WPdNi2 in I-4m2 by RPA@r²SCAN → formation enthalpy -0.02 eV per atom
RbK2TlCl4 in P2/m by PBEsol → static relative permittivity 8.7
BaSr3S4 in Cmmm by HSE06 → calculated bandgap 3.33 eV
CsRb2ReO4 in I-4 by MACE-MPA-0+D3(BJ) (machine-learned potential) → bulk modulus K 34 GPa
barium carbonate (BaCO3) in Imm2 by r2SCAN → V/N 16.1 Å³/atom [measured: BaCO3 (Pnma): volume 15.23 Å³/atom (298 K, diffraction)]
Rb2PbSb2 in Ibam, in the Cs2PbSb2 lattice by HSE06 → calculated smallest valence-to-conduction band gap at the same k-point 0.923 eV
WSeCl4 in P-1 by r²SCAN+D3(BJ) (remark: doubtful) → m_e* 3.01 m_e
ordered InTe0.5S0.5 in Pmn21, uniaxial strain ∥ [001]: +2%, transverse dimensions constant by PBEsol (remark: doubtful: it relaxed to a cell whose proportions differ from the given one's by over 8%) → static relative permittivity 25.3